Calculated properties

We ran revPBE on the B_Ge defect in cubic Ge3N4 (I-43d) (site fraction 1/12) and found that its total spin moment per cell is 1 Bohr magnetons and its largest local magnetic moment (spin contribution) is 0.040 Bohr magnetons.

When orthorhombic Sb2S3 (Pnma) is calculated with PBE+D3(BJ), the electron effective mass is 0.52 m0.

We ran DFT (PBE) on orthorhombic TiPdSi2 (010) (Pmc2_1) (film thickness 14.3 Å) and found that its density of electronic states g(E) within roughly 0.2 eV on either side of the Fermi level is 0.588 states/eV per atom.

Experiment gives TlSe (I4/mcm) a volume of 28.02 Å³/atom (diffraction). When hexagonal TlSe (P6_3/mmc) is calculated with MACE-MPA-0 (machine-learned potential), the cell volume per atom is 35.1 A^3/atom.

When the (100) surface of marcasite-type FeSe2 (Pnnm) (16.5 Å film) is calculated with DFT-LDA (remark: doubtful: it includes the strain energy of another functional's geometry), the surface energy σ is 1.91 J/m^2.

We ran DFT (PBEsol) on orthorhombic PtInSn (010) (Pmmn) (film thickness 4.5 Å) and found that its surface energy σ is 0.89 J/m^2.

We ran SevenNet-l3i5 (machine-learned potential) on trigonal Ce2O3 (0001) (P-3m1) (film thickness 11.9 Å) and found that its surface energy σ is 0.66 J/m^2.

When a sheet of Al2SeS is calculated with DFT (r2SCAN), the highest Γ-point phonon frequency of the simulation cell is 495.6 cm-1.